First-principles data

In experiments on Ni3Fe (Pm-3m), the ordered moment is 2.97 μB (for Fe, neutron diffraction). orthorhombic Ni3Fe in #59 was studied in DFT-PBEsol, where its density of states within about 0.2 eV of the Fermi level equals 0.870 states/eV per atom, its spin polarisation near the Fermi level equals -61.48 % and its largest spin moment on one atom equals 2.711 μB.
The (111) surface plane of L12 PdCu3 in #221 (6.4 Å film) was studied in DFT-PBE (remark: doubtful), where its density of states within about 0.2 eV of the Fermi level equals 0.284 states/eV per atom.
Within DFT-PBEsol, the (100) surface of CaMnSn in P4/nmm (8.9 Å film) (remark: not the ground state) is found to have a density of states within about 0.2 eV of the Fermi level of 0.854 states/eV per atom, a spin polarisation near the Fermi level of -37.38 % and a largest spin moment on one atom of 3.287 μB.
Within DFT (r2SCAN), the (001) surface plane of orthorhombic Co2NiCu2 in #71 (12.4 Å film) is found to have a density of states within about 0.2 eV of the Fermi level of 0.878 states/eV per atom, a spin polarisation near the Fermi level of -62.36 % and a largest spin moment on one atom of 2.046 μB.
cubic Au3Cu in #221 was studied in DFT (r2SCAN) (remark: doubtful), where its density of states within about 0.2 eV of the Fermi level equals 0.320 states/eV per atom.
The (001) surface plane of orthorhombic Al2Cu in #71 (16.6 Å film) was studied in r²SCAN+D3(BJ), where its density of states within about 0.2 eV of the Fermi level equals 0.304 states/eV per atom.
Within rev-vdW-DF2, a nanosheet of 3R-niobium disulfide (2 layers) is found to have a density of states within about 0.2 eV of the Fermi level of 0.883 states/eV per atom.
Within DFT-PBE, the (010) surface plane of monoclinic Sn2Si2Ge3C in #8 (9.7 Å film) is found to have a density of states within about 0.2 eV of the Fermi level of 0.326 states/eV per atom.
Within DFT (LDA), a (110) film of BP (about 11 Å thick, with Sb for the outermost P) is found to have a density of states within about 0.2 eV of the Fermi level of 0.164 states/eV per atom.
Within r²SCAN+D3(BJ), the (010) surface plane of monoclinic silver(II,III) oxide in #14 (4.6 Å film) is found to have a density of states within about 0.2 eV of the Fermi level of 0.727 states/eV per atom.
Within DFT-PBEsol, 1T-lithium titanium disulfide is found to have a density of states within about 0.2 eV of the Fermi level of 0.487 states/eV per atom and a mean Fermi velocity of 3.898 10⁵ m/s.
The (10-10) surface plane of anti-NiAs-type niobium nitride (7.7 Å film) was studied in r²SCAN+rVV10, where its density of states within about 0.2 eV of the Fermi level equals 0.430 states/eV per atom.
The (001) surface of TiGeSi in C2/c (4.3 Å film) was studied in revPBE, where its density of states within about 0.2 eV of the Fermi level equals 0.699 states/eV per atom.
The (100) surface plane of orthorhombic HfTiN in #31 (4.7 Å film) was studied in DFT-PBE, where its density of states within about 0.2 eV of the Fermi level equals 1.000 states/eV per atom.
Within vdW-DF2, the (100) surface plane of tetragonal LaIrSi3 in #107 (8.6 Å film) is found to have a density of states within about 0.2 eV of the Fermi level of 0.459 states/eV per atom.
Within DFT-PBEsol, the (10-11) surface of Ta2NbC3 in P-62m (10.0 Å film) is found to have a density of states within about 0.2 eV of the Fermi level of 0.385 states/eV per atom.